Computed values

formula, space group, system, theory, calculated lowest direct bandgap [eV], strain energy per atom [meV per atom], "average in-plane normal stress (+ tensile, − compressive) [GPa]", experimental value
ordered In0.75Ga0.25As, P-4m2, +0.75% biaxial strain in the (110) plane, LC-ωPBE, 4.937, 1.009, 0.837, "unstrained In0.75Ga0.25As (alloy, F-43m): band gap = 0.57 eV (12 K, band-to-band photoluminescence peak)"